Simulation summary

* Co<sub>2</sub>TlNaCl<sub>6</sub> (C2/c): r2SCAN+U+rVV10 V/N 27.0 A^3/atom
* Ca<sub>3</sub>Ge<sub>2</sub>Si<sub>2</sub> (C2/m): DFT (r2SCAN) V/N 23.2 A^3/atom
* Ca2Pd(PO4)2 (C2/m): DFT (r2SCAN) V/N 13.2 A^3/atom
* boussingaultite ((NH<sub>4</sub>)<sub>2</sub>Mg(SO<sub>4</sub>)<sub>2</sub>·6H<sub>2</sub>O): r2SCAN+rVV10 V/N 8.6 A^3/atom; vs experiment: volume 9.06 Å³/atom (diffraction)
* Bi<sub>4</sub>Ni<sub>4</sub>Hf<sub>3</sub> (I-42m): DFT (r2SCAN) V/N 21.1 A^3/atom
* PSeCl<sub>9</sub> (Ima2): r2SCAN+rVV10 V/N 25.9 A^3/atom
* Ca2HfRuO6 (P21/c): DFT (r2SCAN) V/N 12.0 A^3/atom
* CaThB<sub>2</sub>O<sub>6</sub> (R-3): DFT (r2SCAN) V/N 12.8 A^3/atom
* RuCs<sub>2</sub>Cl<sub>5</sub>F (I4mm): r2SCAN+rVV10 V/N 28.1 A^3/atom
* AlCu<sub>2</sub>La<sub>2</sub> (Immm): DFT (r2SCAN) V/N 22.5 A^3/atom
* In3V2F9 (R-3c): r2SCAN+U V/N 16.8 A^3/atom
* Co<sub>2</sub>Ti<sub>2</sub>Zr (I4/mmm): DFT (r2SCAN) V/N 15.7 A^3/atom
* Pd<sub>2</sub>YP<sub>2</sub> (I4/mmm): DFT (r2SCAN) V/N 16.4 A^3/atom
* NbV6Mo2 (C2/m): DFT (r2SCAN) V/N 14.3 A^3/atom
* CaSr<sub>3</sub>I<sub>8</sub> (R-3m): r2SCAN+rVV10 V/N 44.2 A^3/atom
* Sb3TeAt7 (P3m1): r2SCAN+rVV10 V/N 41.7 A^3/atom
* Nb14PdPt (Cmmm): DFT (r2SCAN) V/N 17.6 A^3/atom
* AlYS<sub>3</sub> (R-3): DFT (r2SCAN) V/N 21.1 A^3/atom
* AcScUO6 (P-31c): DFT (r2SCAN) V/N 15.8 A^3/atom
* C13H4O2S5 (P-1): r2SCAN+rVV10 V/N 13.0 A^3/atom; vs experiment: volume 13.78 Å³/atom (296 K, diffraction)
* UCu<sub>2</sub>Rb<sub>2</sub>Se<sub>4</sub> (C2/m): r2SCAN+rVV10 V/N 25.9 A^3/atom
* Li2BaGeSe3S (Cm): r2SCAN+rVV10 V/N 24.6 A^3/atom
* InScCa (P6<sub>3</sub>/mmc): DFT (r2SCAN) V/N 26.6 A^3/atom
* Np<sub>2</sub>CaRb<sub>3</sub>O<sub>9</sub> (P-3m1): DFT (r2SCAN) V/N 16.1 A^3/atom